{"compound": "CsCl-type thallous bromide", "space_group": "Pm-3m", "method": "rev-vdW-DF2", "average volume per atom [Å3/atom]": 31.3, "experiment": "volume 31.52 Å³/atom (diffraction)"}